Simulation summary

## CAl₄Cl₆O [R3m, no. 160], at p = 0.5 GPa
DD-r2SCANH results
theoretical energy band gap: 4.59 eV

## TaZrHfS₆ [Cm, no. 8]
r2SCAN+D3(BJ) results
bulk modulus B: 42 GPa

## PdRhLa₂B₂N₂ [C2, no. 5]
PET-OMat-S (machine-learned potential) results
bulk modulus B: 147 GPa

## Zn₂HgMg₂Te₅ [I4̄m2, no. 119]
PET-OMat-S+D3(BJ) (machine-learned potential) results
minimum optical phonon frequency ω_min at the Γ point (imaginary modes negative): 24.72 cm^-1

## Rb2PbCl4 [C2/m]
DFT-r2SCAN results
formation enthalpy: -1.86 eV/atom

## 3R-copper(I) aluminate, uniaxial strain ∥ [0001]: +2%
DFT-HSE06 results
theoretical smallest direct gap: 4.021 eV
total energy per atom referenced to zero strain: 6.244 meV atom⁻¹
uniaxial stress σ (positive in tension): 10.58 GPa

## Ag₄Be₂SiGeSe₈ [Amm2, no. 38]
DFT-r2SCAN results
calculated density: 5.399 g/cm^3
average nearest-neighbour interatomic distance: 2.377 Å
a-axis length: 7.559 Å
unit-cell parameter b: 7.556 Å
c lattice constant: 12.73 Å
average distance from the Se site to its 4 nearest neighbors: 2.479 Å

## AlPt₂Ti [P4/mmm, no. 123], (001) in-plane biaxial strain of -2%
rev-vdW-DF2 results
near-Fermi-level density of states (DOS, window half-width ≈ 0.2 eV): 0.584 states/eV per atom
mean Fermi speed: 4.075 10⁵ m/s
average in-plane stress (tensile positive): -4.179 GPa

## C₆Cl₄S₄ [P2₁/c, no. 14], uniaxial strain ∥ [001]: -1.2%
vdW-DF-cx results
effective mass of electrons: 1.68 m0

## In₄Au₂LuY [Amm2, no. 38]
MACE-MPA-0 (machine-learned potential) results
bulk modulus B: 76 GPa

## B35 iron monogermanide, uniaxial strain ∥ [112̄0]: +0.8%
rMS-RPBEl results
magnetic moment: 0.71 Bohr magnetons per atom
experimental value: unstrained FeGe (cubic B20, P213): saturation moment per atom 0.5 μB

## AlCr [Fd3̄m, no. 227], (110)-plane biaxial strain: +3%, cell clamped out of plane
GW (G0W0@HSE06) results
theoretical smallest direct gap: 1.236 eV

## InPd₃Mg₄ [P4/mmm, no. 123]
PET-OMat-S (machine-learned potential) results
remark: doubtful: it relaxed to a cell whose proportions differ from the given one's by over 8%
formation enthalpy: -0.56 eV/atom

## PtCoCa₂N [P4/mmm, no. 123]
DFT-r2SCAN results
elastic modulus C33: 359.7 GPa
elastic modulus C44: 35.04 GPa
Voigt-Reuss-Hill Poisson ratio ν_VRH: 0.282
longitudinal acoustic velocity (polycrystalline average): 4.942 km/s
polycrystalline transverse sound velocity: 2.724 km/s
Debye temperature from elastic constants: 350.2 K

## ReW₃O₁₂ [Cm, no. 8]
DFT-r2SCAN results
cell volume per atom: 13.8 Å³/atom

## NpAsTe [P4/nmm, no. 129]
DFT-HSE06 results
near-Fermi-level density of states (DOS, window half-width ≈ 0.2 eV): 0.606 states/eV per atom
spin polarization around the Fermi energy: 76.36 %
largest local magnetic moment (spin contribution): 3.321 Bohr magnetons

## AsTeCl, sheet
PET-OMat-S (machine-learned potential) results
average in-plane Young's modulus of the sheet: 38.89 N/m

## IrRuLaAsP [C222, no. 21]
MS0 results
remark: doubtful: it includes the strain energy of another functional's geometry
ΔE relative to the C2221 configuration: 1.817 meV atom⁻¹

## V₂TaHfO₆ [R3, no. 146], at p = 10 GPa
DFT-PBEsol results
magnetic moment: 0.10 Bohr magnetons per atom

## Ni₂FeV [P4/mmm, no. 123], (001) in-plane biaxial strain of -0.5%
rev-vdW-DF2 results
remark: doubtful
near-Fermi-level density of states (DOS, window half-width ≈ 0.2 eV): 0.801 states/eV per atom
mean Fermi speed: 1.842 10⁵ m/s
spin polarization around the Fermi energy: -81.10 %
largest local magnetic moment (spin contribution): 1.308 Bohr magnetons

## Sn3Si2 [Imma]
DFT-PBEsol results
formation enthalpy: 0.14 eV/atom

## GaAu₂AsSe₄ [I4̄, no. 82]
DFT-HSE06 results
strong-absorption onset (α = 10 μm⁻¹): 1.587 eV
optical reflectance for 589 nm light: 34.55 %
real refractive index (589 nm): 3.467
imaginary part of the refractive index at 589 nm: 1.111
real refractive index (193 nm): 2.101
imaginary part of the refractive index at 193 nm: 1.635

## C10H8 [P21/c], at 1.5 GPa
rVV10 results
reciprocal of the direction-averaged inverse hole effective mass: 1.909 m0

## Mg2YWO6 [R3]
SevenNet-0 (machine-learned potential) results
minimum optical phonon frequency ω_min at the Γ point (imaginary modes negative): -334.7 cm^-1